First-principles data

- GaAlO3 (R-3c): PBE average volume per atom 9.6 A^3/atom
- Sc₃TiN₄ (#221), +1% uniaxial strain along [111]: PBEsol average volume per atom 10.7 A^3/atom
- CoTiF₆ (#225), -3% biaxial strain in the (001) plane: PBEsol (remark: not the ground state) average volume per atom 13.6 A^3/atom
- Cs₂AgLaCl₆ (#225): PET-MAD-S 1.6 (machine-learned potential) average volume per atom 33.1 A^3/atom
- Ta₃Si₄C₅Ge₂ (#8): PBEsol average volume per atom 12.3 A^3/atom
- KGeAsCl₂ (#187), at 1.5 GPa: LAK average volume per atom 28.0 A^3/atom
- FeAl (#221), +2% uniaxial strain along [001]: PBEsol average volume per atom 11.6 A^3/atom [lab value: unstrained FeAl (Pm-3m): volume = 12.32 Å³/atom (diffraction)]
- GaAl₂PAs₂ (#156), +2.25% biaxial strain in the (0001) plane: CHGNet 0.3.0+D3(BJ) (machine-learned potential) average volume per atom 21.9 A^3/atom
- Tl₂HCl (#127): PET-OMAD-S (machine-learned potential) average volume per atom 23.0 A^3/atom
- NaBiHf₂O₆ (#99): MACE-MPA-0 (machine-learned potential) average volume per atom 14.3 A^3/atom
- Ni₃Cu₃Sn₂ (#166), at 5 GPa: PET-OMat-S (machine-learned potential) average volume per atom 13.2 A^3/atom
- La2FeCoO6 (C2/m): PBEsol average volume per atom 11.0 A^3/atom
- AlB2-type HfB₂, +3% uniaxial strain along [0001]: PBE average volume per atom 10.2 A^3/atom [lab value: unstrained HfB2 (P6/mmm): volume = 9.90 Å³/atom (diffraction)]
- InScN₂ (#33): PET-OMAD-S (machine-learned potential) average volume per atom 14.8 A^3/atom
- ZrSi₅C₃Ge₃ (#6), at 4 GPa: PET-OMAD-S (machine-learned potential) average volume per atom 14.8 A^3/atom
- Hf₃TiC₂N₂ (#99): PBE average volume per atom 11.7 A^3/atom